{"compound": "CsRbMgSe2", "space_group": "No. 115", "method": "DFT-LDA", "remark": "without LO-TO splitting", "highest phonon wavenumber at q = 0 (without LO–TO splitting) [cm⁻¹]": 252}
{"compound": "Sn3SSe5", "system": "two-dimensional (2D) nanosheet, both in-plane lattice constants changed by +1%", "method": "HSE03", "remark": "doubtful", "EA [eV]": 5.17}
{"compound": "ordered In0.5Ga0.5P0.5Sb0.5", "space_group": "No. 25", "system": "(001) in-plane biaxial strain of +1%", "method": "CHGNet 0.3.0 (machine-learned potential)", "remark": "doubtful: it relaxed to a cell whose proportions differ from the given one's by over 8%", "E_strain [meV/atom]": 0.443, "mean in-plane stress σ_∥ (positive = tensile) [GPa]": 0.274}
{"compound": "tetradymite-type Sb2SeTe2", "system": "under uniaxial strain of +3.6% in the [0001] direction, other dimensions fixed", "method": "DFT-LDA", "lowest Γ-point phonon frequency excluding acoustic modes (imaginary reported as negative) [cm⁻¹]": 47.20}
{"compound": "Ti3W2Si3", "space_group": "No. 193", "method": "DFT (PBE)", "mean atomic volume [Å³/atom]": 15.3}
{"compound": "LiBiO3", "space_group": "R-3c", "method": "MACE-MPA-0 (machine-learned potential)", "remark": "without LO-TO splitting", "highest phonon wavenumber at q = 0 (without LO–TO splitting) [cm⁻¹]": 635}
{"compound": "Ru2CO", "space_group": "P-6m2", "method": "DFT (PBE)", "remark": "doubtful: it includes the strain energy of another functional's geometry", "ΔE_f [eV per atom]": 0.26}
{"compound": "wurtzite indium phosphide", "system": "+4.5% [0001] uniaxial strain", "method": "GFN1-xTB (tight binding)", "lowest Γ-point phonon frequency excluding acoustic modes (imaginary reported as negative) [cm⁻¹]": 51.19}
{"compound": "cubic AlLaO3", "space_group": "Pm-3m", "method": "DFT (PBEsol)", "electron effective mass [m0]": 0.54}
{"compound": "hexagonal-diamond Ge", "space_group": "P63/mmc", "system": "started as lonsdaleite", "method": "PET-MAD-S 1.6 (machine-learned potential)", "Hill shear modulus [GPa]": 38.00, "aggregate Young's modulus Y (VRH) [GPa]": 94.02, "single-crystal elastic constant C11 [GPa]": 114.6, "single-crystal elastic constant C12 [GPa]": 38.59, "single-crystal elastic constant C13 [GPa]": 22.77, "single-crystal elastic constant C33 [GPa]": 139.2, "lab value": "Ge (Fd-3m): shear modulus = 53 GPa, Young's modulus = 128 GPa"}
{"compound": "VSiC2", "space_group": "No. 156", "method": "DFT (PBE)", "single-crystal elastic constant C33 [GPa]": 364.9, "single-crystal elastic constant C44 [GPa]": 64.32, "Poisson's ratio (Voigt–Reuss–Hill average)": 0.301, "polycrystalline longitudinal sound velocity [km s⁻¹]": 9.245, "polycrystalline shear wave velocity [km s⁻¹]": 4.935, "elastic Debye temperature θ_D [K]": 737.3}
{"compound": "RbSrLaTeO6", "space_group": "No. 216", "method": "DFT (PBE)", "mean atomic volume [Å³/atom]": 16.0}
{"compound": "SnIn", "space_group": "No. 227", "method": "DFT (PBE)", "remark": "doubtful: it includes the strain energy of another functional's geometry", "ΔE_f [eV per atom]": 0.05}
{"compound": "K2TeBrF6", "space_group": "No. 225", "method": "MS2", "near-Fermi-level density of states (DOS, window half-width ≈ 0.2 eV) [states/eV per atom]": 0.382}
{"compound": "InGaAlAs3", "space_group": "No. 156", "method": "DFT (PBE)", "bulk modulus B_0 [GPa]": 56}
{"compound": "ordered Cd0.2Zn0.8Te", "space_group": "No. 119", "system": "P = 2 GPa", "method": "PBE+D4", "mean atomic volume [Å³/atom]": 28.7}
{"compound": "Zn3S2Te", "space_group": "No. 156", "system": "(0001) in-plane biaxial strain of +1%", "method": "DFT-LDA", "mean atomic volume [Å³/atom]": 21.6}
{"compound": "Ta3Ge2Si4", "space_group": "No. 5", "method": "DFT (PBE)", "ΔE_f [eV per atom]": -0.37}
{"compound": "NiZnGa2", "space_group": "No. 164", "method": "PET-OMat-S (machine-learned potential)", "ΔE_f [eV per atom]": -0.15}
{"compound": "eta-W3Mn3C", "method": "DFT (PBE)", "maximum atom-resolved spin moment [μ_B]": 0.600}
{"compound": "V2S5 (vanadium pentasulfide)", "space_group": "No. 65", "system": "P = 1 GPa", "method": "DFT (PBE)", "mean atomic volume [Å³/atom]": 21.7}
{"compound": "Fe2CoNiB4", "space_group": "Pm", "system": "+3.6% shear strain between [100] and [010]", "method": "PET-OMat-S (machine-learned potential)", "E_strain [meV/atom]": 6.020, "shear stress σ_s [GPa]": 6.724}
{"compound": "wurtzite aluminum nitride", "space_group": "No. 186", "method": "DFT (PBEsol)", "average high-frequency dielectric constant": 4.610, "isotropically averaged refractive index n(λ → ∞)": 2.147, "birefringence n_∥ − n_⊥ relative to the optic axis": 0.053, "lab value": "electronic permittivity = 4.6, refractive index = 2.2"}
{"compound": "KIn2CP", "space_group": "No. 99", "system": "(110) in-plane biaxial strain of -0.75%", "method": "DFT (PBE)", "E_strain [meV/atom]": 0.770, "mean in-plane stress σ_∥ (positive = tensile) [GPa]": -0.581}
{"compound": "ordered Mg0.5Zn0.5Se", "space_group": "No. 166", "method": "DFT (PBE)", "mean atomic volume [Å³/atom]": 20.2}
{"compound": "WS2 (tungsten disulfide)", "space_group": "No. 194", "system": "+3% [11-20] uniaxial strain", "method": "RPBE", "remark": "doubtful: it includes the strain energy of another functional's geometry", "E_strain [meV/atom]": -2.923}
{"compound": "Ga3AlSb4", "space_group": "P3m1", "method": "HSE06@PBE", "calculated min. direct gap [eV]": 0.719}
{"compound": "Al2GaP3", "space_group": "Cm", "method": "DFT (PBE)", "mean atomic volume [Å³/atom]": 21.1}
{"compound": "hexagonal YAlO3", "space_group": "P63/mmc", "method": "DFT (PBE)", "mean atomic volume [Å³/atom]": 12.0, "lab value": "volume = 12.34 Å³/atom (diffraction)"}
{"compound": "Au3Ag2In2Sn2", "space_group": "No. 44", "system": "(100) plane strained biaxially by -2.25%, remaining dimensions unchanged", "method": "TPSS", "near-Fermi-level density of states (DOS, window half-width ≈ 0.2 eV) [states/eV per atom]": 0.337}
{"compound": "chalcopyrite copper aluminum ditelluride", "method": "SevenNet-l3i5 (machine-learned potential)", "mean atomic volume [Å³/atom]": 28.0}
{"compound": "ordered W0.5Mo0.5S2", "space_group": "No. 187", "method": "rev-vdW-DF2", "mean atomic volume [Å³/atom]": 17.9}